When MgS (Fm-3m) is measured, the highest zone-centre phonon is 240 cm⁻¹ (infrared spectroscopy). MgS (Pmmn) was studied in r2SCAN (remark: without LO-TO splitting), where its highest zone-center phonon frequency equals 426 cm⁻¹. Within PBEsol, rhombohedral In2B3As2Sb3 (R3m, rhombohedral) (remark: without LO-TO splitting) is found to have a highest zone-center phonon frequency of 646 cm⁻¹. Within PET-OMat-S (machine-learned potential), tetragonal CdY2Ag (P4/mmm, tetragonal) (remark: without LO-TO splitting) is found to have a highest zone-center phonon frequency of 139 cm⁻¹. Within GFN1-xTB (tight binding), orthorhombic In4BPAs4 (Imm2, orthorhombic) (remark: without LO-TO splitting) is found to have a highest zone-center phonon frequency of 498 cm⁻¹. rhombohedral ZnVN2 (R-3m, rhombohedral) was studied in HSE06 (remark: without LO-TO splitting), where its highest zone-center phonon frequency equals 707 cm⁻¹. HfZr2Pt3Sn3 (Amm2) was studied in PET-OMAD-S (machine-learned potential) (remark: without LO-TO splitting), where its highest zone-center phonon frequency equals 204 cm⁻¹. Within PBEsol, tetragonal MgInAlTe4 (I-4, tetragonal) (-2% [100] uniaxial strain) (remark: without LO-TO splitting) is found to have a highest zone-center phonon frequency of 323 cm⁻¹. orthorhombic BeCd2O3 (Imm2, orthorhombic) was studied in PBEsol (remark: without LO-TO splitting), where its highest zone-center phonon frequency equals 750 cm⁻¹. hexagonal Ti4GaSiN2 (P-6m2, hexagonal) was studied in PBEsol (remark: without LO-TO splitting), where its highest zone-center phonon frequency equals 613 cm⁻¹. Within PET-OMAD-S (machine-learned potential), tetragonal NbSiP (P4/nmm, tetragonal) ([001], [110] shear strain component = +4.5%) (remark: without LO-TO splitting) is found to have a highest zone-center phonon frequency of 460 cm⁻¹. cubic MgHfPd2 (Fm-3m, cubic) (+3% biaxial (111) strain at constant perpendicular cell length) was studied in r2SCAN (remark: without LO-TO splitting), where its highest zone-center phonon frequency equals 251 cm⁻¹. Within PBEsol, In5As3SO2 (Pmm2) (+1.6% uniaxial strain along [100]) (remark: without LO-TO splitting) is found to have a highest zone-center phonon frequency of 498 cm⁻¹. Within r2SCAN, hexagonal CrSnO2 (P63/mmc, hexagonal) (+1.5% equibiaxial strain in (11-20)) (remark: without LO-TO splitting) is found to have a highest zone-center phonon frequency of 570 cm⁻¹. Within PET-OMAD-S (machine-learned potential), AgNbWAl9 (Fmm2) (remark: without LO-TO splitting) is found to have a highest zone-center phonon frequency of 356 cm⁻¹. In the lab, unstrained BP (zinc blende, F-43m) shows a highest zone-centre phonon of 794 cm⁻¹ (300 K, Raman scattering). Within PBEsol, wurtzite BP (P63mc) (-0.8% uniaxial strain along [0001]) (remark: without LO-TO splitting) is found to have a highest zone-center phonon frequency of 809 cm⁻¹. tetragonal MgZnPb2As4 (I-4, tetragonal) (-1.2% [100] uniaxial strain) was studied in r2SCAN (remark: without LO-TO splitting), where its highest zone-center phonon frequency equals 304 cm⁻¹. tetragonal LaCr2Si2C (P4/mmm, tetragonal) (uniaxially strained by +1% along [001], zero transverse strain) was studied in HSE06 (remark: without LO-TO splitting), where its highest zone-center phonon frequency equals 501 cm⁻¹. Within PET-OMAD-S (machine-learned potential), tetragonal CdHgZn2S4 (I-4, tetragonal) (remark: without LO-TO splitting) is found to have a highest zone-center phonon frequency of 316 cm⁻¹. As measured, HfO2 (P21/c) has a highest zone-centre phonon of 773 cm⁻¹ (Raman scattering). Within GAM, c-hafnia (remark: without LO-TO splitting) is found to have a highest zone-center phonon frequency of 566 cm⁻¹. Within PBEsol+D3, monoclinic ZnN2F2 (C2/m, monoclinic) (remark: doubtful: the cell isn't fully relaxed; without LO-TO splitting) is found to have a highest zone-center phonon frequency of 2293 cm⁻¹. Within MACE-MPA-0 (machine-learned potential), hexagonal Ca3Al4Sn2 (P-62m, hexagonal) (remark: without LO-TO splitting) is found to have a highest zone-center phonon frequency of 225 cm⁻¹. tetragonal Zr5Mo2 (I4/mmm, tetragonal) was studied in r2SCAN (remark: without LO-TO splitting), where its highest zone-center phonon frequency equals 207 cm⁻¹. Within PBEsol, Mg4CuZn (I422) (remark: without LO-TO splitting) is found to have a highest zone-center phonon frequency of 264 cm⁻¹. Within HISS+SOC, tetragonal VZn2Al (P4/mmm, tetragonal) (remark: without LO-TO splitting) is found to have a highest zone-center phonon frequency of 346 cm⁻¹. Within r2SCAN, anti-CdI2-type dititanium oxide ([11-20], [1-100] shear strain component = +1.5%) (remark: without LO-TO splitting) is found to have a highest zone-center phonon frequency of 499 cm⁻¹. Within PBEsol, Ti3CuAl2 (P3m1) (remark: without LO-TO splitting) is found to have a highest zone-center phonon frequency of 343 cm⁻¹. Within r2SCAN, tetragonal Sr2Se3 (I41md, tetragonal) (lattice parameters set to Ba2Se3 values) (remark: without LO-TO splitting) is found to have a highest zone-center phonon frequency of 261 cm⁻¹. Within PBEsol, orthorhombic Al5P3As2 (Imm2, orthorhombic) (pressurized to 4 GPa) (remark: without LO-TO splitting) is found to have a highest zone-center phonon frequency of 460 cm⁻¹. Within HSE06, CV2 (P-3m1) (+2.4% uniaxial strain along [11-20], other dimensions held) (remark: without LO-TO splitting) is found to have a highest zone-center phonon frequency of 705 cm⁻¹. tetragonal Al2BAs3 (I-4m2, tetragonal) (lattice parameters set to Al2BP3 values) was studied in PBEsol (remark: without LO-TO splitting), where its highest zone-center phonon frequency equals 647 cm⁻¹. Within r2SCAN, monoclinic RuGe2 (C2/m, monoclinic) (+0.5% [100] uniaxial strain) (remark: without LO-TO splitting) is found to have a highest zone-center phonon frequency of 328 cm⁻¹. Within SevenNet-l3i5 (machine-learned potential), hexagonal Zr3Ir2In3 (P-62m, hexagonal) (remark: without LO-TO splitting) is found to have a highest zone-center phonon frequency of 167 cm⁻¹.